Computed values

formula	space group	case	experiment	functional	remark	result
wurtzite cadmium sulphide	P63mc, #186	-2.25% uniaxial strain along [1-100]	CdS (F-43m): highest zone-centre phonon = 246 cm⁻¹ (film, 4.1 nm, 100 K, in situ resonant Raman)	DFT (LDA)	without LO-TO splitting	top optical phonon 315 cm-1
ScCuZn2	Fm-3m, #225	-	-	optB88-vdW	-	density of states within about 0.2 eV of the Fermi level 0.385 states/eV per atom; mean Fermi velocity 5.501 10⁵ m/s
ScBi3Se4Te2	Cm, #8	-	-	DD-PBE0	-	computed band gap 1.0 eV
ordered Ge0.5Si0.5S2	I-4, #82	-	-	DFT (LDA)	-	bulk modulus 28 GPa
La3PdAl3Si2	P-62m, #189	-	-	DFT-PBEsol	-	energy of formation -0.7 eV/atom
BaAu2Bi2	P21/m, #11	-	-	hybrid DFT (HSE06)	-	energy of formation -0.6 eV/atom
MgCdH2O2F2	Pm, #6	-	-	DFT (r2SCAN)	-	energy of formation -2.1 eV/atom
ScMnAsO	P4/nmm, #129	-0.5% biaxial strain in the (001) plane	-	hybrid DFT (HSE06)	-	computed band gap 0.0 eV
Nb2VRh	P4/mmm, #123	+4.5% biaxial strain in the (001) plane	-	revTPSS	-	computed band gap 0.0 eV
NbMo2	Cmcm	-	-	r2SCAN+rVV10	doubtful: it includes the strain energy of another functional's geometry	energy of formation -0.1 eV/atom
Mg2Ge3S3Se2	R-3m, #166	-	-	DFT-PBEsol	-	volume 20 Å³/atom
Ti2NiAg	P4/mmm, #123	-	-	DFT-PBEsol	-	density of states within about 0.2 eV of the Fermi level 1.218 states/eV per atom; mean Fermi velocity 2.886 10⁵ m/s; shear modulus (Hill average) 48.19 GPa; Young's modulus (Hill average) 129.8 GPa; elastic constant C11 193.7 GPa; elastic constant C12 103.5 GPa
In3Al2AsSb4	R3m, #160	-	-	DFT-PBEsol	-	energy of formation -0.1 eV/atom
RbNa2SbO4	I-42m, #121	-	-	DFT (LDA)	-	volume 16 Å³/atom
Li5InO4	C2/m	-	-	DFT-PBEsol	-	mean electronic relative permittivity 3.551; long-wavelength refractive index (mean over directions) 1.885
SbSeS	Cm	-	-	r2SCAN+rVV10	doubtful: it includes the strain energy of another functional's geometry	energy of mixing from SbSe2 and SbS2 in the C2/m structure 9.789 meV/atom